Computed values

formula & symmetry & measured & method & remark & result \\
\hline
Cs1 F8 In2 Mo1 & P$\bar{1}$, triclinic & - & r2SCAN+U & - & m*$_{DOS}$ (electrons) 1.4 m_e; N$_C$ (300 K) 4.1e+19 cm⁻³; energy distance to the next-lowest conduction band with the same spin orientation 0.40 eV; effective hole mass for density of states calculations 19 m_e; effective density of states in the valence band at 300 K 2e+21 cm⁻³; splitting between the top valence band and the next same-spin band 0.14 eV \\
Ir1 Sn1 Ti6 & Amm2, orthorhombic & - & r²SCAN & - & worst-axis ρ$_{0λ}$ 36.3 ×10⁻¹⁶ Ω m² \\
Co1 Fe4 Si1 & P4/mmm, tetragonal & - & r²SCAN & - & shear modulus G 102 GPa; Young modulus 261 GPa; Poisson's ratio (μ) 0.28; ρ 7.70 g/cm³; B 196 GPa; universal elastic anisotropy index 0.67 \\
Cu1 Fe2 Ti3 & P4/mmm, tetragonal & - & r²SCAN & - & absorptive part ε$_2$ of the interband dielectric function averaged from 800 to 2500 nm 26 \\
Li4 O5 Ta1 & I4/m, tetragonal & - & r²SCAN & - & solar absorptance of an opaque sample 78 %; T$_{vis}$ of a 10 nm film 94 %; width of the hyperbolic frequency range 0.00 eV; absorptive part ε$_2$ of the interband dielectric function averaged from 800 to 2500 nm 7.0 \\
Cu3 Pt2 Y1 & P6/mmm, hexagonal & - & r²SCAN & - & PDOS(E$_F$) of yttrium 4d orbitals per eV per atom of Y 0.35; PDOS(E$_F$) of platinum 5d orbitals per eV per atom of Pt 0.13; PDOS(E$_F$) of copper 3d orbitals per eV per atom of Cu 0.10 \\
O8 V2 Zn3 & C2/c, monoclinic & O8 V2 Zn3 (Cmce): band gap = 2.96 eV (powder, UV-vis absorption edge with integrating sphere) & r2SCAN+SOC & - & r2SCAN-calculated gap including spin-orbit effects 3.32 eV \\
Co1 H1 Li1 O5 S1 & P2$_1$/c, monoclinic & - & r2SCAN+U shifted to the HSE06 gap & - & refractive index at 589 nm nearly normal to the ab plane 1.67; real part of the refractive index at 589 nm with the electric field 5° off the a axis 1.67; real part of the refractive index for E ∥ b at 589 nm 1.68 \\
Y2NiAg3 & Pmm2 & - & r²SCAN & - & electronic DOS at the Fermi energy 0.71 per eV per atom \\
Y5Sb4P & I4/mmm & - & r2SCAN+rVV10 & - & principal EFG component V$_{zz}$ at the P site -2.35 ×10²¹ V/m²; asymmetry parameter of the electric field gradient at P 0.00 \\
Cs2 O12 Re3 U1 & R$\bar{3}$m, rhombohedral & - & r2SCAN+U & - & magnitude of the Re spin magnetic moment with spin-orbit coupling 0.30 Bohr magnetons; spin contribution to the total magnetic moment with SOC 1.98 μB per formula unit \\
Be1 La3 Lu1 S7 & P6$_3$, hexagonal & - & r²SCAN & - & elastic constant C$_{11}$ 101 GPa; elastic constant C$_{12}$ 32.4 GPa; elastic constant C$_{13}$ 34.0 GPa; elastic constant C$_{33}$ 82.0 GPa; elastic constant C$_{44}$ 31.7 GPa \\
Ir1 Pt1 Sc1 Zn1 & F$\bar{4}$3m, cubic & - & r²SCAN & - & reflectivity (450 nm) 45 %; reflectivity (550 nm) 54 %; reflectivity (633 nm) 60 %; reflectivity (650 nm) 62 % \\
Ca1 Cu4 Rh2 & I4/mmm, tetragonal & - & r²SCAN & - & L* value 79; CIE 1976 a* coordinate 2; yellowness (b*) 2; C*$_{ab}$ 3 \\
Fe1 O4 U1 & Pca2$_1$, orthorhombic & - & r2SCAN+U & - & shear modulus G 54.1 GPa; Young modulus 142 GPa; Poisson's ratio (μ) 0.32; ρ 7.76 g/cm³; B 128 GPa; universal elastic anisotropy index 0.80 \\
Rh4 Si1 Ti1 Zn2 & P4/mmm, tetragonal & - & r²SCAN & - & L* value 77; CIE 1976 a* coordinate -3; yellowness (b*) -2; C*$_{ab}$ 3 \\
Cs2NaUOF5 & I4mm & - & r2SCAN+U & - & volume magnetization μ$_{0M}$ 0.12 T \\
Ag1 La2 Se1 & Cmcm, orthorhombic & - & r2SCAN+rVV10 & - & per-atom electron population of the occupied La(5d) states 2.2; centroid of the occupied La 5d PDOS (E$_F$ = 0) -2.26 eV; per-atom electron population of the occupied La(4f) states 0.1; centroid of the occupied La 4f PDOS (E$_F$ = 0) -2.18 eV; per-atom electron population of the occupied Ag(4d) states 9.7; centroid of the occupied Ag 4d PDOS (E$_F$ = 0) -5.24 eV \\
BiCuMo2O8 & P1 & - & HSE06 & - & computed energy band gap 1.80 eV \\
Ga2 Mn1 Zr1 & P4/mmm, tetragonal & - & r²SCAN & - & optical absorption per unit volume of a small spherical particle in water between 400 and 700 nm 14 μm²/μm³; optical absorption per unit volume of a small spherical particle in water between 700 and 1350 nm 5.0 μm²/μm³ \\
Fe6RhIr3 & P21/m & - & r²SCAN & - & magnetic moment 2.29 μB per atom \\
Cu1 Ga1 Sc2 & P4/mmm, tetragonal & - & r²SCAN & - & bulk modulus K 91 GPa \\
ScMg2Zn9 & R-3m & - & r²SCAN & - & formation energy per atom -0.21 eV atom⁻¹ \\
Bi2 Ca1 Sr1 & P4/mmm, tetragonal & - & r2SCAN+rVV10 & - & ⟨q$_{Bader}$⟩(Sr) 1.34 e; ⟨q$_{Bader}$⟩(Ca) 1.38 e; ⟨q$_{Bader}$⟩(Bi) -1.36 e \\
Br6 Cs2 Mo1 Rb1 & Fm$\bar{3}$m, cubic & - & HSE06 & - & highest Mo on-site moment magnitude within atom-centered spheres 2.23 Bohr magnetons \\
K1 Na1 Nb1 O5 Pr1 & P4/nmm, tetragonal & - & HSE06 & 4f levels left out & computed energy band gap 4.81 eV \\
CeAl2CmO6 & Imm2 & - & r2SCAN+U shifted to the HSE06 gap & - & energy at which direct absorption first reaches 1 per micrometre 3.90 eV; computed energy difference ΔE (absorption onset minus band gap) 0.48 eV; energy at which direct absorption first reaches 10 per micrometre 6.45 eV; direct absorption coefficient at 589 nm 0.00 per μm; ideal PCE at 0.5 μm absorber thickness (direct transitions only) 0.1 % \\
C$_{14}$H$_{14}$CuN$_8$O$_{12}$ & P$\bar{1}$, triclinic & - & r2SCAN+rVV10 & - & bulk/shear modulus ratio 2.59; longitudinal sound velocity 4.32 km s⁻¹; transverse elastic wave velocity v$_t$ 2.18 km s⁻¹; mean sound velocity v$_m$ 2.45 km s⁻¹; Debye temperature (Θ$_D$) 345 K; minimum lattice thermal conductivity 1.1 W/(m K) \\
Sr2Mg6Si3 & P-62m & - & r²SCAN & - & reflectance dip wavelength 740 nm; reflectance at the dip 43 % \\
Ce1 Li1 Se4 Sr2 & P2/m, monoclinic & - & r2SCAN+rVV10 & - & m$_e$* 0.57 m_e \\
Sr2MgPd4Sn3 & P-4m2 & - & r²SCAN & - & reflectivity (450 nm) 43 %; reflectivity (550 nm) 56 %; reflectivity (633 nm) 66 %; reflectivity (650 nm) 67 % \\
F6 Fr2 Na1 Ru1 & Fm$\bar{3}$m, cubic & - & r²SCAN & - & principal EFG component V$_{zz}$ at the Ru site -23.5 ×10²¹ V/m²; asymmetry parameter of the electric field gradient at Ru 0.00; Ru NQCC (absolute value) 262 MHz; highest Ru NQR frequency 78.5 MHz; principal EFG component V$_{zz}$ at the F site 12.7 ×10²¹ V/m²; asymmetry parameter of the electric field gradient at F 0.00 \\